| Crystal | Space group | System | Method | Remark | Result | observed |
|---|---|---|---|---|---|---|
| tetragonal double perovskite GaO6SbSr2 | - | - | PBEsol | - | volume per atom 12.2 Å³/atom | - |
| hexagonal GaSn3Zr5 | P63/mcm | - | rVV10 | doubtful: it includes the strain energy of another functional's geometry | ΔH_f -0.59 eV atom⁻¹ | - |
| trigonal Si2Sn | P-3m1 | phosphorus dopant on a silicon site (PSi) (next to 1 Si and 3 Sn), site fraction 1/16 | revPBE | doubtful | energy of substitution -0.07 eV | - |
| WMoGe2Si2 | C2/m | (110) surface, 12.2 Å film | rev-vdW-DF2 | - | electron work function 5.11 eV | - |
| Ni3N | P6322 | neutral N vacancy, 24-atom cell | PBEsol | - | average outward displacement of the defect's nearest neighbors -0.047 Å; max. displacement of host atoms 0.057 Å | - |
| (11-20) L11 CuNi surface | - | 6.2 Å thin film | r²SCAN | doubtful | electron work function 4.46 eV | - |
| tetragonal ordered Hf0.5Zr0.5N | P4/mmm | tungsten dopant on a zirconium site (WZr), 1-in-8 doping, with -0.8% equibiaxial strain parallel to (001) | PBEsol | - | energy of substitution 3.67 eV | - |
| cubic INa | Fm-3m | - | HSEsol | - | calculated direct band gap 4.649 eV | optical gap 5.6 eV (lowest absorption peak) |
| (110) tetragonal AlCo2Fe3 surface | P4/mmm | 3.9 Å thin film | PBE | - | electronic density of states near the Fermi level (within about 0.2 eV) 0.703 states/eV per atom; near-E_F spin polarization -44.19 %; maximum site-projected spin moment 2.885 μ_B | - |
| zinc-blende GaP | F-43m | (110) surface, 7.7 Å film | HSE06@PBE | - | ionisation energy 5.80 eV | ionisation energy 6.01 eV ((110) face) |
| ZnCdO2 | P-4m2 | - | SevenNet-0 (machine-learned potential) | - | K_0 113 GPa | - |
| monoclinic HgMg5S4Se2 | Cm | - | PBE | - | effective mass of electrons 0.22 m₀ | - |